PbHgSeTe (P2/m) | DFT (PBEsol) | V/N: 28 Å³ per atom
Zn2SeTe (R3m), R3m order with 25% unlike pairs | PET-OMat-S (machine-learned potential) | V/N: 27 Å³ per atom
Au6NiBi (P4/mmm) | OFR2 | V/N: 18 Å³ per atom
Ge3SbO4F3 (R3) | optPBE-vdW | V/N: 17 Å³ per atom
NaLa2TlS4 (P2/m) | PET-OMat-S (machine-learned potential) | V/N: 28 Å³ per atom
PbTiH4 (R-3m) | DFT (PBEsol) | V/N: 11 Å³ per atom
RbErS2 (R-3m) | SevenNet-0 (machine-learned potential) | V/N: 27 Å³ per atom [experiment: volume = 26.67 Å³/atom (293 K, diffraction)]
Lu3AlO6 (Cmc21), +2.4% biaxial strain in the (100) plane | HSE06 hybrid DFT | V/N: 13 Å³ per atom
MoRu (R-3m) | PET-OMat-S (machine-learned potential) | V/N: 15 Å³ per atom
GdPdGa (P-62m) | DFT (PBEsol) | V/N: 19 Å³ per atom
MgRuIn (Amm2), -3.6% biaxial strain in the (001) plane | r2SCAN+D3(BJ) | V/N: 16 Å³ per atom
CeFe3B2 (P6/mmm) | r2SCAN meta-GGA (remark: doubtful: it relaxed to a cell whose proportions differ from the given one's by over 8%) | V/N: 11 Å³ per atom
C8H12Cl4N4O2V2 (P-1) | HSE06+D3 | V/N: 14 Å³ per atom [experiment: volume = 13.76 Å³/atom (120 K, diffraction)]
CsPbCO3F (P-6m2) | r2SCAN-L | V/N: 18 Å³ per atom [experiment: volume = 18.35 Å³/atom (293 K, diffraction)]
ordered LaTiHf0.5Zr0.5Pt2 (C222) | HSE06 hybrid DFT | V/N: 22 Å³ per atom
WNi7 (P-6m2) | EAM (force field) | V/N: 12 Å³ per atom
MnFeCoNi (R3m), +1.5% biaxial strain in the (0001) plane | MEAM (force field) | V/N: 12 Å³ per atom
Mg2In4AlZnSn4 (I222), -0.5% biaxial strain in the (010) plane | HSE06 hybrid DFT | V/N: 25 Å³ per atom
Mn2Fe4PtNi5 (Pmm2) | DFT (PBEsol) | V/N: 11 Å³ per atom
Ti8Ir (I4/mmm), at 8 GPa | PET-MAD-S 1.6 (machine-learned potential) | V/N: 16 Å³ per atom
SrZn2Sb2 (P-3m1) | r2SCAN meta-GGA | V/N: 27 Å³ per atom [experiment: volume = 27.06 Å³/atom (diffraction)]
Ni3Sn2In (Cmcm) | PET-OMat-S (machine-learned potential) | V/N: 18 Å³ per atom
Sc4SbS3 (I4/mmm) | DFT (PBEsol) | V/N: 19 Å³ per atom
RbLiRhF6 (P312) | r2SCAN meta-GGA | V/N: 16 Å³ per atom
Sc3PbO (Pm-3m) | r2SCAN meta-GGA | V/N: 18 Å³ per atom
CsBrCl2 (P63/mmc), +1% biaxial strain in the (0001) plane | vdW-DF | V/N: 52 Å³ per atom
NbS (P-6m2) | DFT (PBEsol) | V/N: 15 Å³ per atom [experiment: volume = 15.55 Å³/atom (diffraction)]
Al3PAsSb (P3m1) | PET-OMat-S (machine-learned potential) | V/N: 25 Å³ per atom
In2Ga2AlSb5 (C2221) | HSE06 hybrid DFT | V/N: 31 Å³ per atom
Ti4SnSiC2 (P-6m2) | r2SCAN+SOC | V/N: 14 Å³ per atom
C16H11N3 (P-1), at 3 GPa | HSE06+D3 | V/N: 8 Å³ per atom [experiment: C16H11N3 (P-1) at ambient pressure: volume = 9.89 Å³/atom (293 K, diffraction)]
Cs2LiNF6 (Fm-3m), at 3 GPa | HSE06 hybrid DFT | V/N: 14 Å³ per atom